Calculated properties

| Compound | Symmetry | Case | experiment | Functional | Remark | Calculated Eg [eV] |
|---|---|---|---|---|---|---|
| rock-salt HfC | Fm-3m | -3% uniaxial strain along [001], other dimensions held | - | DFT-PBE | - | 0.0 |
| antifluorite lithium telluride | - | 2 GPa | - | GW (G0W0 from PBEsol) | - | 3.5 |
| PbGeP2 | P3m1 | - | - | PBE+D3(BJ) | doubtful: the gap is so narrow that the bands may be crossed or inverted | 0.1 |
| ClI2K3 | P-3m1, no. 164 | -1.2% isotropic strain within the (11-20) plane | - | WC | - | 3.8 |
| Ge5N8Si | F-43m, no. 216 | -2% isotropic strain within the (001) plane | - | HSE06@PBE | - | 3.0 |
| WMoIrO9 | P4mm | at 3 GPa | - | DFT-PBEsol | - | 0.0 |
| Ge3O8Sn5 | Cm, no. 8 | 0.5 GPa | - | HSE06@PBE | doubtful: the cell's symmetry or starting geometry may have kept it from a lower structure | 2.1 |
| Hf2S8TiZr | C222, no. 21 | - | - | DFT (LDA) | - | 0.0 |
| BaNb2O6Sr | Fm-3m, no. 225 | -1.5% isotropic strain within the (001) plane | - | DFT-PBE | - | 0.0 |
| Ag3InO2 | Pmma, no. 51 | - | - | WC | - | 0.0 |
| CdZnSe2 | P3m1 | - | CdZnSe2 (alloy, F-43m): band gap = 2.1 eV (experimental value quoted from Adachi's 2009 compilation) | PBE+D4 | - | 0.7 |
| manganese phosphorus trisulfide (MnPS3) | C2/m, no. 12 | uniaxially strained by +1.5% along [010] | unstrained MnPS3 (layered MPS3 structure, C2/m): band gap = 2.94 eV (5 K, optical) | PBE0 | - | 3.7 |
| AlB2-type lutetium diboride | - | -1% isotropic strain within the (0001) plane | - | DFT (LDA) | - | 0.0 |
| Ag2CuSn | P3m1 | at 4 GPa | - | DFT-r2SCAN | - | 0.0 |
| GeBiSb3Te7 | P3m1 | -2.4% biaxial strain in the (0001) plane | - | HSE06@PBE | - | 0.3 |
| InN2Sc | R-3m, no. 166 | +1.5% [0001] uniaxial strain, lateral dimensions fixed | - | GW (G0W0 from PBE) | - | 2.5 |
| LiSb2 | Cmcm, no. 63 | - | - | PBE+D3 | - | 0.0 |
| BaLiTeF | P4/nmm | -1.6% biaxial strain in the (110) plane | - | DFT-PBEsol | - | 2.5 |
| CaAl2ZrO6 | R32 | - | - | B3LYP | - | 5.6 |
| HTaV | Cm, no. 8 | +1.5% isotropic strain within the (001) plane | - | DFT-PBEsol | - | 0.0 |
| MoP | P63/mmc | - | MoP (P-6m2): band gap = 0 eV (a metal, no gap) | TPSS | - | 0.0 |
| Zn4GeSi3N8 | P-4 | - | - | PBE0@PBE | - | 5.1 |
| ilmenite-type zinc metastannate | - | - | optical gap = 3.7 eV (at an unstated temperature, by optical absorption) | HSE06@PBE | - | 3.0 |
| SSe3W2 | P-3m1, no. 164 | - | - | DFT (LDA) | - | 0.6 |
| Pb2Si6C7Ge | P3m1 | -3.6% biaxial strain in the (0001) plane, other dimensions held | - | rev-vdW-DF2 | - | 0.0 |
| rubidium graphite (RbC8) | Fddd, no. 70 | - | band gap = 0 eV (a metal, no gap) | DFT-r2SCAN | - | 0.0 |
| BaCl6Cs2Pb | P4/mmm, no. 123 | 4 GPa | - | HSE06@PBE | - | 3.1 |
| FePd2Pt | Pmmm, no. 47 | uniaxially strained by +1.6% along [010] | - | LAK | - | 0.0 |
| MnMoN2 | P-6m2, no. 187 | 6 GPa | - | HSEsol | - | 0.0 |
| CdI2-type zirconium diselenide | - | lattice fixed to that of SnSe2 | unstrained ZrSe2 (1T, P-3m1): band gap = 1.2 eV | DFT-HSE06 | - | 0.8 |
| niobium oxyphosphate (NbPO5) | P4/nmm, no. 129 | applied [001]–[100] shear of +4.5% | - | HSE06@PBE | - | 5.3 |
| AlGaIn2O6 | P-6m2, no. 187 | - | - | DFT-HSE06 | - | 3.6 |